Computed values

| compound | space group | case | method | remark | result | lab value |
|---|---|---|---|---|---|---|
| tetragonal Ga$_{2}$Te$_{5}$ | I4/m | Mo$_{Te}$ (4-fold site), 1 in 20 | HSEsol | - | calculated largest energy gap near the Fermi level 1.454 eV; calculated E$_{LUMO}$ − E$_{HOMO}$ 1.454 eV; total magnetization of the cell 4 μB; largest local magnetic moment (spin contribution) 3.263 μB | Ga2Te5 (I4/m): smallest direct gap = 1.36 eV (film, optical absorption corrected for scattering) |
| orthorhombic Zr$_{3}$AlO | Cmcm | - | HSE | - | calculated VBM–CBM gap 0.00 eV | - |
| orthorhombic MnRh$_{6}$Pt | Pmmm | Pt$_{Rh}^{×}$ (site 2 of 3), 32-atom cell | r²SCAN+rVV10 | - | mean density of states in a window of roughly ±0.4 eV centred on E$_{F}$ 1.269 states/eV per atom; spin polarization near the Fermi level 0.12 %; total magnetization of the cell 0.884 μB; largest local magnetic moment (spin contribution) 3.820 μB | - |
| orthorhombic Rh$_{3}$In(100) surface | Pmmn | 6.8 Å film | HSE | doubtful: it includes the strain energy of another functional's geometry | γ$_{surf}$ 1.54 J/m2 | - |
| monoclinic ZrS$_{2}$Br$_{2}$ | C2/m | 2D form, 1 layer | r²SCAN+D3(BJ) | - | cleavage energy 0.22 J/m2 | - |
| rhombohedral Sc$_{2}$PbZrO$_{6}$ | R3 | - | HSE | - | calculated largest energy gap near the Fermi level 4.352 eV; calculated E$_{LUMO}$ − E$_{HOMO}$ 4.352 eV | - |
| monoclinic Y$_{6}$BSe$_{3}$S$_{2}$ | C2/m | - | GGA-PBEsol | - | enthalpy of formation -1.78 eV atom⁻¹ | - |
| orthorhombic Nb$_{4}$Mo$_{2}$Si$_{3}$Ge | Amm2 | - | HSE | - | calculated VBM–CBM gap 0.00 eV | - |